{"formula": "In6Ga2Te3Se5", "sg": "Pm", "case": "-2% biaxial strain in the (001) plane", "xc": "MACE-MPA-0+D3(BJ) (machine-learned potential)", "energy relative to the unstrained cell [meV/atom]": 5.690, "mean in-plane stress, positive in tension [GPa]": -1.550}
{"formula": "NiCu", "sg": "Pmma", "xc": "DFT-PBEsol", "volume [Å³ per atom]": 11}
{"formula": "ordered In0.5Al0.5N", "sg": "P3m1", "case": "(0001) in-plane biaxial strain of +0.8%", "xc": "DFT-PBEsol", "energy relative to the unstrained cell [meV/atom]": 1.620, "mean in-plane stress, positive in tension [GPa]": 2.479}
{"formula": "HfSTe", "case": "free-standing 2D crystal, biaxially strained in plane by +1%", "xc": "DFT-HSE06", "calculated band gap [eV]": 0.3}
{"formula": "WSnO4", "sg": "Pnna", "case": "+2.4% biaxial strain in the (010) plane", "xc": "DFT-PBEsol", "remark": "doubtful", "hole mass (harmonic mean over directions) [m_e]": 2.538}
{"formula": "BeO", "sg": "P42/mnm", "case": "-1% biaxial strain in the (001) plane", "measured": "unstrained BeO (P42/mnm): volume = 6.97 Å³/atom (diffraction)", "xc": "DFT-r2SCAN", "volume [Å³ per atom]": 7}
{"formula": "TiCoNiAg", "sg": "P4mm", "xc": "DFT-PBE", "volume [Å³ per atom]": 14}
{"formula": "Zn2TiSiO6", "sg": "P4/mmm", "xc": "rigid-ion Morse (force field)", "lowest optical phonon at the zone centre (negative if imaginary) [cm⁻¹]": -255.5}
{"formula": "CaMgNH", "sg": "I4_1md", "xc": "DFT (LDA)", "electron effective mass [electron masses]": 0.70}
{"formula": "Cu2ZnZrS4", "sg": "I-4", "xc": "PBE+rVV10L", "calculated smallest direct gap [eV]": 1.353}
{"formula": "nickel disilicide", "sg": "Fm-3m", "case": "(110) in-plane biaxial strain of -1.6%", "measured": "unstrained NiSi2 (Fm-3m): volume = 13.17 Å³/atom (diffraction)", "xc": "DFT (LDA)", "volume [Å³ per atom]": 13}
{"formula": "beta-cesium chloride", "measured": "CsCl (CsCl type, Pm-3m): band gap = 8.3 eV (mostly low-temperature values)", "xc": "GW (G₀W₀@PBE)", "calculated band gap [eV]": 7.5}
{"formula": "ordered Ge0.25Si0.75O2", "sg": "P3m1", "xc": "DFT-PBE", "electron effective mass [electron masses]": 0.58}
{"formula": "TaMoC2", "sg": "C2/m", "xc": "PET-MAD-S 1.6 (machine-learned potential)", "formation energy [eV per atom]": -0.3}
{"formula": "Hg8S5Se3", "sg": "P3m1", "case": "+1.6% uniaxial strain along [0001]", "xc": "Stillinger-Weber (force field)", "energy relative to the unstrained cell [meV/atom]": 1.449, "uniaxial stress, positive in tension [GPa]": 1.119}
{"formula": "4H-Au", "sg": "P63/mmc", "xc": "RPBE", "remark": "doubtful: the k-mesh, or the interpolation on it, may be too coarse", "density of states within about 0.2 eV of the Fermi level [states/eV per atom]": 0.294}
{"formula": "Li4TaCo3O8", "sg": "R-3m", "xc": "CHGNet 0.3.0+D3(BJ) (machine-learned potential)", "volume [Å³ per atom]": 9}
{"formula": "CuCrSbO4", "sg": "Imma", "xc": "PBE+U", "formation energy [eV per atom]": -1.6}
{"formula": "LiBSiO4", "sg": "I-4", "case": "same cell size and shape as LiBGeO4", "xc": "DFT-PBE", "mean distance to the nearest neighbour [Å]": 1.606, "mean distance from the Si site to its 4 nearest neighbours [Å]": 1.655}
{"formula": "ordered W0.75Mo0.25O3", "sg": "I4mm", "case": "(001) in-plane biaxial strain of -0.5%", "xc": "PET-OMAD-S (machine-learned potential)", "energy relative to the unstrained cell [meV/atom]": 0.906, "mean in-plane stress, positive in tension [GPa]": -2.081}
{"formula": "tin(IV) nitride", "sg": "I-43d", "xc": "RPBE", "remark": "doubtful: it includes the strain energy of another functional's geometry", "formation energy [eV per atom]": 0.5}
{"formula": "SnZr5N8", "sg": "R-3m", "xc": "MACE-MPA-0 (machine-learned potential)", "elastic constant C44 [GPa]": 41.73, "Poisson's ratio (Hill average)": 0.339, "longitudinal speed of sound in a polycrystal [km/s]": 6.215, "transverse speed of sound in a polycrystal [km/s]": 3.071, "elastic Debye temperature [K]": 427.8}
{"formula": "Cs2MnFeS4", "sg": "Imm2", "xc": "DFT-PBE", "remark": "not the ground state", "magnetic moment [μB per atom]": 0.5}
{"formula": "Ga2PSb", "sg": "P-4m2", "xc": "DFT-PBE", "volume [Å³ per atom]": 25}